Computed values

Ba2HfZrO6 (P4/mmm)
functional: DFT (PBE)
enthalpy of formation: -3.37 eV/atom

LaYAl2O6 (R32), [0001] axis strained uniaxially by -2%
functional: DFT (PBE)
volume per atom: 10.7 Å^3/atom

InRu (Pm-3m)
functional: DFT (PBE)
calculated E_gap: 0.00 eV

YScO3 (P3m1), lattice fixed to that of LaScO3
functional: rSCAN
calculated Eg^dir: 3.743 eV

LuTe (P6_3/mmc)
functional: DFT (PBEsol)
electronic density of states near the Fermi level (within about 0.2 eV): 0.781 states/eV per atom
mean carrier speed at the Fermi energy: 4.108 10⁵ m/s
total energy with respect to the NaCl-type structure: -55.01 meV atom⁻¹

ordered RuGe0.5Si0.5 (P2_1)
functional: HSEsol
remark: doubtful: the step to a band edge, which was taken from another method's bands, may not hold here
calculated Eg^dir: 0.778 eV
experimental value: RuGe0.5Si0.5 (alloy, P213): band gap = 0.2 eV (electrical transport)

ordered Hf0.5Zr0.5O2 (Pmmn)
functional: vdW-DF-cx
calculated E_gap: 4.15 eV

Ti3MoN4 (Cmmm)
functional: DFT (PBEsol)
volume per atom: 9.4 Å^3/atom

cubic ScPb2TaO6 (Fm-3m)
functional: PBEsol0
calculated E_gap: 4.69 eV

AgNbS3 (R3c), [1-100] axis strained uniaxially by +3.6%
functional: DFT (PBEsol)
average strain perpendicular to the loading direction: -1.435 %

LaSe (Fm-3m), lattice fixed to that of LaTe
functional: DFT (PBE)
electronic density of states near the Fermi level (within about 0.2 eV): 0.855 states/eV per atom
mean carrier speed at the Fermi energy: 4.987 10⁵ m/s

HfPtS4 (P2/m), +1.6% biaxial strain in the (001) plane, other dimensions held
functional: GLLB-SC
remark: doubtful: the k-points may have missed a band edge, or a crossing of bands
electron effective mass: 0.46 m₀

orthorhombic perovskite SrZrO3 (Pnma), [010] axis strained uniaxially by -3%
functional: DFT (LDA)
remark: doubtful
hole effective mass (harmonic mean over directions): 3.506 m₀

Li2W2O7 (P-1), +2% biaxial strain parallel to (001)
functional: GLLB-SC
calculated Eg^dir: 5.757 eV
experimental value: unstrained Li2W2O7 (P-1): optical gap = 4.03 eV (powder, absorption onset in UV-Vis diffuse reflectance)

TaNb4VN6 (P-6)
functional: DFT (LDA)
electronic density of states near the Fermi level (within about 0.4 eV): 0.234 states/eV per atom

As, freestanding sheet, in-plane strain: +1%, biaxial
functional: DFT (PBEsol)
ionization potential: 4.12 eV

C14 TaMn2, +1.6% (0001) biaxial strain, out-of-plane dimension fixed
functional: CHGNet 0.3.0 (machine-learned potential)
energy relative to the unstrained structure: 7.685 meV atom⁻¹
average in-plane stress (tensile positive): 5.662 GPa

MoTaAs3 (C2/m)
functional: PET-MAD-S 1.6 (machine-learned potential)
remark: without LO-TO splitting
ω_max(Γ): 303 1/cm

Pb3ZrTi2O9 (Pm), [001] axis strained uniaxially by -0.8%
functional: DFT (PBEsol)
longest Ti–neighbour distance in the first coordination sphere: 2.237 Å
average strain perpendicular to the loading direction: 0.257 %

FePtNi6 (P4/mmm), +3.38% shear deformation between [100] and [001]
functional: DFT (LDA)
electronic density of states near the Fermi level (within about 0.2 eV): 1.343 states/eV per atom
near-EF spin polarization: -52.96 %
maximum atom-resolved spin moment: 2.699 Bohr magnetons

In3O4Br (P4/mmm), at 8 GPa
functional: SevenNet-l3i5 (machine-learned potential)
volume per atom: 14.7 Å^3/atom

PbSi7C8 (P3m1)
functional: DFT (PBEsol)
volume per atom: 11.2 Å^3/atom

LuH2 (Fm-3m), lattice fixed to that of LaH2
functional: DFT (LDA)
electronic density of states near the Fermi level (within about 0.2 eV): 0.255 states/eV per atom
mean carrier speed at the Fermi energy: 6.058 10⁵ m/s
Hill shear modulus: 27.86 GPa
VRH Young's modulus: 50.50 GPa
C11: 53.12 GPa
C12: -5.30 GPa

LiBiSe2 (P4mm)
functional: DFT (PBE)
remark: without LO-TO splitting
ω_max(Γ): 198 1/cm

PbSiN2 (P3m1), -0.5% biaxial strain parallel to (0001)
functional: PBE+D3(BJ)
perpendicular strain ε⊥ along the (0001) normal: 0.032 %

BaPbSn2O6 (P4/mmm)
functional: LAK
calculated Eg^dir: 2.275 eV

Pt4Ge3 (C2/m)
functional: LAK
electronic density of states near the Fermi level (within about 0.2 eV): 0.375 states/eV per atom

SiTa (I-4m2)
functional: LDA (VWN)
electronic density of states near the Fermi level (within about 0.2 eV): 0.537 states/eV per atom
mean carrier speed at the Fermi energy: 6.137 10⁵ m/s

Zn6SeTe5 (P3m1), [1-100] axis strained uniaxially by +2%
functional: DFT (PBE)
calculated Eg^dir: 0.701 eV

Cu2CdTiTe4 (I-42m), [110] axis strained uniaxially by -0.5%
functional: DFT (PBE)
volume per atom: 29.6 Å^3/atom

LaGe (Pnma)
functional: DFT (PBEsol)
enthalpy of formation: -0.87 eV/atom

In2AlP2As (I-4m2)
functional: DFT (PBEsol)
enthalpy of formation: -0.30 eV/atom